Compound, Symmetry, measured, Theory, Remark, Result
Fe2ZnO4, #166, "Fe2ZnO4 (Fd-3m): ordered moment 3 μB (single crystal, for Fe, 6 K, single-crystal neutron diffraction); Fe2ZnO4 (spinel, Fd-3m): saturation magnetisation 0.197 T (film, nanostructure, sputtered, annealed 400 C in air, nanocrystalline, cation-disordered, field in plane)", r2SCAN+U, -, maximum on-site magnetic moment 3.67 μB; saturation magnetization 0.00 T; E(lowest non-FM order) − E(FM) -173 meV per magnetic atom
CuNiS6, P2/m, -, r2SCAN+rVV10, the magnetic order is undecided, maximum on-site magnetic moment 0.98 μB; saturation magnetization 0.00 T; absolute value of the spin polarization at EF 0.0 %; E(lowest non-FM order) − E(FM) -1.6 meV per magnetic atom
MnNiCl4, #10, -, PBE, -, maximum on-site magnetic moment 4.35 μB; saturation magnetization 0.23 T
Ni11P2, #12, -, PBE, -, maximum on-site magnetic moment 0.33 μB; saturation magnetization 0.05 T; absolute value of the spin polarization at EF 11 %; E(lowest non-FM order) − E(FM) 0.0 meV per magnetic atom